Computed values

cubic V₄GaS₈
functional: DFT (PBEsol)
volume: 17 Å³/atom
lab value: volume = 17.34 Å³/atom (diffraction)

Mo5 Ta2 W1 in I4/mmm
functional: optB88-vdW
volume: 16 Å³/atom

Co1 Pt1 Si1 in P6₃/mmc
functional: MACE-MPA-0 (machine-learned potential)
volume: 13 Å³/atom

Au3 Cu4 Si1 in P4/mmm, 9 GPa
functional: DFT (r2SCAN)
volume: 13 Å³/atom